First-principles data

Al2H2O6Si (Pnma) by HSEsol => unit-cell parameter a 8.904 Å, lattice parameter b 8.474 Å, lattice constant c 4.634 Å
NaBH4 (P42/nmc) by optB86b-vdW => unit-cell parameter a 4.299 Å, lattice constant c 5.819 Å [experiment: a = 4.332 Å (low-temperature tetragonal, below 190 K, X-ray diffraction)]
Rb2CuCl4 (Cmce) by r2SCAN+D4 => unit-cell parameter a 15.625 Å, lattice parameter b 7.093 Å, lattice constant c 7.093 Å [experiment: a = 15.534, b = 7.197, c = 7.187 Å (diffraction, on the paper's own axes)]
α-germanium(II) selenide (Pnma) by vdW-DF-cx => unit-cell parameter a 10.783 Å, lattice parameter b 3.866 Å, lattice constant c 4.307 Å [experiment: a = 10.79, b = 3.82, c = 4.38 Å (diffraction, on the paper's own axes)]
GaPd2 (Pnma) by HSE06 => unit-cell parameter a 5.574 Å, lattice parameter b 4.052 Å, lattice constant c 7.782 Å [experiment: a = 5.493, b = 4.064, c = 7.814 Å (diffraction, on the paper's own axes)]
zirconium nickel stannide half-Heusler by rev-vdW-DF2 => unit-cell parameter a 6.112 Å [experiment: a = 6.109 Å (neutron powder diffraction)]
Nd2Ti2O7 (P21) by HSEsol => unit-cell parameter a 7.600 Å, lattice parameter b 5.427 Å, lattice constant c 12.961 Å, unit-cell angle β 98.50 deg [experiment: a = 7.67, b = 5.46, c = 12.99 Å (on the paper's own axes)]
La5Si3 (I4/mcm) by PBE+D3 => unit-cell parameter a 7.925 Å, lattice constant c 13.581 Å [experiment: a = 7.976, c = 14.107 Å (diffraction)]
jeppeite (potassium hexatitanate) by r²SCAN => unit-cell parameter a 15.674 Å, lattice parameter b 3.791 Å, lattice constant c 9.148 Å, unit-cell angle β 99.82 deg
orthorhombic silicon(IV) selenide (Ibam) by GGA-PBEsol => unit-cell parameter a 6.301 Å, lattice parameter b 9.301 Å, lattice constant c 5.856 Å [experiment: a = 6.003 Å (quoted from Pearson's Handbook, on the paper's own axes)]
KSbSe2 (P-1) by r²SCAN => unit-cell parameter a 6.540 Å, lattice parameter b 6.522 Å, lattice constant c 12.517 Å, unit-cell parameter α 98.13 deg, unit-cell angle β 99.26 deg, angle between the a and b axes 102.36 deg
indium trichloride (InCl3) (C2/m) by GGA-PBEsol => unit-cell parameter a 6.456 Å, lattice parameter b 11.175 Å, lattice constant c 6.705 Å, unit-cell angle β 107.70 deg [experiment: a = 6.415, b = 11.09, c = 6.292 Å (229.99 K, X-ray diffraction, on the paper's own axes)]